First-principles data

ordered Hf0.5Zr0.5O2 (P-4m2, #115), under an applied pressure of 6 GPa; HSE06@PBE; calculated band gap 6.29 eV
cubic CsPbF3 (Pm-3m); DFT (LDA); lattice constant a 4.718 Å; density 6.281 g/cm³; mean distance to the nearest neighbour 2.554 Å [experiment: a = 4.775 Å (diffraction), density = 6 g/cm³]